Simulation summary

When CaSe (Fm-3m) is measured, the electron affinity is 2.32 eV (temperature dependence of conductivity and thermionic emission). Calculations on the (001) face of rock-salt calcium selenide (d$_{slab}$ = 11.8 Å) with DFT (LDA) yield an electron affinity (EA) of 3.0 eV.